Calculated properties

r2SCAN+rVV10 predicts that the (001) surface of TbFeSi (space group P4/nmm) has a work function φ of 2.6 eV.
HSE06 hybrid DFT gives Ca$_3$Ti$_2$O$_7$ (space group Cmc2$_1$) a calculated band-gap energy of 4.1 eV. As measured, it has a band gap of 3.94 eV (single crystal, 300 K, optical absorption).
HSE06 hybrid DFT gives Cr$_{15}$Ta$_{16}$MoO$_{88}$ (space group R3m) a calculated band-gap energy of 3.2 eV.
r2SCAN meta-GGA gives a (210)-oriented NbFeP surface (space group Pnma) (spin polarisation off) a γ$_{surf}$ of 2.4 J/m2.
r2SCAN meta-GGA predicts that CdGaON (space group Pca2$_1$) has a crystallographic density D$_x$ of 6.55 g/cm³, an energy above the lowest-energy combination of other phases of 50 meV atom⁻¹ and an E$_{coh}$ of 3.79 eV per atom.
r2SCAN, with the LDA for the positron gives Ba2Ga3Ge (space group Fmmm) (vacancy: Ga2) a positron bulk lifetime τ$_b$ of 223 ps and a share of the positron within 2 Å of the missing Ga2 of 53 %.
r2SCAN meta-GGA gives a (01$\bar{1}$8)-oriented Hf$_5$Sn$_2$ surface (space group R$\bar{3}$m) a work function φ of 3.7 eV.
r2SCAN meta-GGA gives Cu2Si (space group Fm-3m) (elements: metals) a ΔE for the lowest-energy site swap of two unlike atoms of 0.96 eV.
derived from HSE06, and from the study of self-trapping (r2SCAN, with the carrier's self-interaction removed), with any spin-orbit correction predicts that Sr$_2$CaWO$_6$ (space group P2$_1$/c) has a calculated E$_g$ (incl. any SOC shift) − STH level depth of 2.45 eV.
r2SCAN meta-GGA predicts that C at an interstitial site in L12 TiAl$_3$ (space group Pm$\bar{3}$m) has an E$_{bind}$ (single C interstitial) of -1.13 eV, a ΔV on adding one C atom of 7.0 Å^3 and a change in total magnetization of the cell upon insertion of one C atom of 0.00 μ_B.
r2SCAN meta-GGA gives NaHgAsO4 (space group Cmcm) a shear modulus μ of 30 GPa and a modulus of elasticity in tension of 79 GPa.
r2SCAN meta-GGA predicts that the (021) surface of PmIrSi2 (space group Cmcm) has a γ$_{surf}$ of 1.5 J/m2.
the study of a defect in DD-RSH-CAM (with r2SCAN's lattice and size correction) gives N on O's site in Ca3Si2O7 (space group P21/c) a DD-RSH-CAM donor ionization energy of 6.16 eV, a DD-RSH-CAM acceptor transition level of the defect relative to the valence band maximum of 3.75 eV and a deepest defect level from the nearest band edge (DD-RSH-CAM) of 3.75 eV.
r2SCAN meta-GGA gives KLaGeSe$_4$ (space group P2$_1$) a r2SCAN-calculated ε$_{inf}$ of 5.35.
HSE06 hybrid DFT predicts that double perovskite Ca$_2$MgWO$_6$ has an enthalpy of formation of -2.8 eV per atom.
r2SCAN meta-GGA predicts that a (103)-oriented BaPd$_2$SnSb surface (space group P2$_1$/m) has a γ$_{surf}$ of 0.7 J/m2.
DD-r2SCANH with spin-orbit coupling gives SrTeO$_4$ (space group Pbcn) a calculated band-gap energy of 6.1 eV.
the study of doping limits (r2SCAN, against HSE06's band edges) predicts that Ca$_6$ThO$_8$ (space group Fm$\bar{3}$m) has a depth of the n-type pinning level below the bottom of the conduction band of 0.80 eV and a Fermi-level limit for hole doping, measured upward from the top of the valence band of 2.26 eV.
r2SCAN meta-GGA gives a (100)-oriented CaHo$_2$ZrN$_4$ surface (space group Fmm2) a γ$_{surf}$ of 2.3 J/m2.
r2SCAN meta-GGA predicts that a (101)-oriented Hf$_2$V$_2$C$_3$ surface (space group C2/m) has a γ$_{surf}$ of 2.4 J/m2.
r2SCAN meta-GGA gives Sc$_2$GeS (space group I4$_1$/amd) a V/N of 19 Å3/atom.
r2SCAN+U+rVV10 predicts that the (001) surface of LiTiVO4 (space group Imma) has a γ$_{surf}$ of 1.3 J/m2.
HSE06, as a correction to r2SCAN+rVV10 predicts that the (110) surface of beta-HfMo2O8 (space group C2/c) has a HSE06 ionisation potential (IP) of 10.71 eV and an electron affinity χ calculated with HSE06 of 6.34 eV.
r2SCAN meta-GGA predicts that a (110)-oriented Au$_2$Ge surface (space group Pbcn) has a γ$_{surf}$ of 0.5 J/m2.
r2SCAN meta-GGA predicts that a (210)-oriented NdSbO$_4$ surface (space group P2$_1$/c) has a γ$_{surf}$ of 1.3 J/m2.
r2SCAN meta-GGA predicts that wurtzite-stannite Li$_2$CdGeS$_4$ has a crystallographic density D$_x$ of 3.19 g/cm³, an energy above the lowest-energy combination of other phases of -10 meV atom⁻¹ and an E$_{coh}$ of 3.48 eV per atom.
r2SCAN meta-GGA predicts that La$_2$Ir$_3$Pb$_5$ (space group Ibam) (remark: the magnetic order is undecided) has a largest atomic magnetic moment of 0.24 μ_B, a saturation magnetization of 0.00 T, an abs(P(E$_F$)) of 0.00 % and a magnetic energy difference ΔE = E$_{other}$ − E$_{FM}$ (lowest-energy other order) of -2 meV per magnetic atom.
PBE0 predicts that TlCdHfF$_7$ (space group Cmcm) has an enthalpy of formation of -3.1 eV per atom.
r2SCAN meta-GGA predicts that Sc$_5$TaN$_6$ (space group C2/m) has a shear modulus μ of 183 GPa and a modulus of elasticity in tension of 436 GPa.
r2SCAN meta-GGA predicts that a neutral N-site vacancy in Al$_5$C$_3$N (space group P6$_3$mc) (N-rich conditions) has a ΔE$_f$ of 5.2 eV.
r2SCAN meta-GGA gives KAu$_2$Cd$_3$ (space group P6/mmm) a magnetic moment of 0.0 Bohr magnetons per atom.
r2SCAN+rVV10 predicts that CaTm$_2$Te$_4$ (space group P2/m) has a crystallographic density D$_x$ of 6.34 g/cm³ and an energy above the lowest-energy combination of other phases of 12 meV atom⁻¹. As measured, CaTm2Te4 (rhombohedral) has a density of 6.27 g/cm³.